DFT results

ScBi2FeO6 (R-3)
functional: PBEsol
remark: doubtful
direction-averaged hole mass m_h (harmonic mean): 1.586 mₑ

ordered In0.5Al0.5N (Pmc21, No. 26)
functional: r2SCAN
bulk modulus B: 173 GPa

SbCuTe2 (P21/m, No. 11)
functional: r2SCAN
mass density: 6.053 g/cm3
average nearest-neighbor distance ⟨d_NN⟩: 2.724 angstrom
lattice parameter along the a axis: 7.655 angstrom
b lattice parameter: 4.253 angstrom
lattice constant c: 8.056 angstrom
angle between the a and c axes of the conventional cell: 112.8 deg

triclinic CuWO4 (P-1, No. 2), +3% uniaxial strain along [001]
functional: vdW-DF-C09
DOS within ~0.4 eV of E_F: 0.367 states/eV per atom

Co4Ru5 (I4/mmm, No. 139), +2% uniaxial strain along [110]
functional: mTASK
DOS within ~0.2 eV of E_F: 1.157 states/eV per atom

MnCo2Ni (I-4m2, No. 119)
functional: HSE12
magnetic moment per atom: 2.00 μ_B/atom

ordered CdS0.25Te0.75 (P3m1, No. 156)
functional: r2SCAN
mean atomic volume: 32.7 A^3/atom

B6NP5 (Pmm2, No. 25), +3% biaxial strain in the (001) plane, other dimensions held
functional: TASK
direction-averaged hole mass m_h (harmonic mean): 0.257 mₑ
median energy of optical transitions: 6.885 eV

La3Rh2CdGa2 (Amm2, No. 38)
functional: BEEF-vdW
mean atomic volume: 24.8 A^3/atom

Mo2In2C (P63/mmc)
functional: r2SCAN
mean atomic volume: 16.7 A^3/atom

BaSrTi2O6 (P4/mmm, No. 123)
functional: SevenNet-0 (machine-learned potential)
mean atomic volume: 12.7 A^3/atom

Sn4Ge4SeSTe6 (P-1, No. 2), +2.4% biaxial strain in the (001) plane
functional: r2SCAN
mean atomic volume: 29.1 A^3/atom

TiZnCd2 (P4/mmm, No. 123), on the lattice of TiZnIn2
functional: HSE03
calculated bandgap energy: 0.00 eV

Si3C2Ge (Cm)
functional: r2SCAN
remark: doubtful: it includes the strain energy of another functional's geometry
enthalpy of formation: 0.16 eV/atom

BaSr2Lu2O6 (I4/mmm, No. 139)
functional: HSE06
mean atomic volume: 17.2 A^3/atom

In3Ga3P5As (P3m1, No. 156), +1% uniaxial strain along [1-100]
functional: r2SCAN
mean atomic volume: 23.5 A^3/atom

Ge2SiN4 (I-42d, No. 122), -1% uniaxial strain along [001]
functional: HSE06
mean atomic volume: 10.6 A^3/atom

Ti3WCoAl5 (P4mm, No. 99)
functional: PET-OMat-S (machine-learned potential)
single-crystal elastic constant C44: 108.9 GPa
Poisson's ratio (Voigt–Reuss–Hill average): 0.289
speed of sound (longitudinal, polycrystalline): 6.206 km/s
isotropic aggregate V_S: 3.382 km/s
θ_D from elastic constants: 454.1 K

LaSeBr (Pnma, No. 62)
functional: SCAN
calculated bandgap energy: 1.88 eV

AgCuZn4 (C2/m)
functional: optB86b-vdW
DOS within ~0.2 eV of E_F: 0.211 states/eV per atom

TiGe2 (I4/mmm)
functional: r2SCAN
mass density: 6.661 g/cm3
average nearest-neighbor distance ⟨d_NN⟩: 2.752 angstrom
lattice parameter along the a axis: 3.356 angstrom
lattice constant c: 8.552 angstrom
mean distance d_avg of the 10 nearest atoms from the Ti site: 2.778 angstrom
experiment: TiGe2 (TiSi2 type, Fddd): density = 6.69 g/cm³ (X-ray)

Y2SO6 (I-42m, No. 121)
functional: r2SCAN
calculated bandgap energy: 5.93 eV

FeAuSb4 (P2/m), -3% biaxial strain in the (001) plane
functional: WC
DOS within ~0.2 eV of E_F: 0.461 states/eV per atom
energy relative to the unstrained structure: 24.92 meV atom⁻¹
avg. in-plane stress (+ = tension): -6.167 GPa

Ni2CuSe6 (C2/m, No. 12), +1% uniaxial strain along [010]
functional: PBEsol
remark: doubtful: the k-mesh, or the interpolation on it, may be too coarse
mean atomic volume: 17.4 A^3/atom

Li3SbO4 (I4/mmm, No. 139)
functional: PBEsol
mean atomic volume: 9.2 A^3/atom
experiment: Li3SbO4 (P2/c): volume = 9.49 Å³/atom (293 K, diffraction)

Sr2CaGa2P4 (P1, No. 1)
functional: r2SCAN
direction-averaged hole mass m_h (harmonic mean): 0.348 mₑ

KNaCdSnS4 (I-4), I-4 order with 100% unlike pairs
functional: PBEsol
mean atomic volume: 26.2 A^3/atom

YbNi2As2 (I4/mmm)
functional: LDA
DOS within ~0.2 eV of E_F: 0.496 states/eV per atom

Sc3O4At (P4/mmm)
functional: HSE06
photon energy at which the absorption coefficient reaches 10 μm⁻¹: 3.661 eV
optical reflectivity at a wavelength of 589 nm: 15.69 %
index of refraction at 589 nm: 2.312
optical extinction coefficient at a wavelength of 589 nm: 0.000
index of refraction at 193 nm: 2.531
optical extinction coefficient at a wavelength of 193 nm: 1.157

Cd3ZnSeTe3 (P3m1, No. 156)
functional: r2SCAN
min. optical phonon freq. at Γ (imag. as negative): 24.05 1/cm

Mg6SnSSe6 (R3m, No. 160)
functional: SevenNet-0 (machine-learned potential)
bulk modulus B: 62 GPa

LaZrN2 (R-3m, No. 166)
functional: SCAN
calculated bandgap energy: 0.00 eV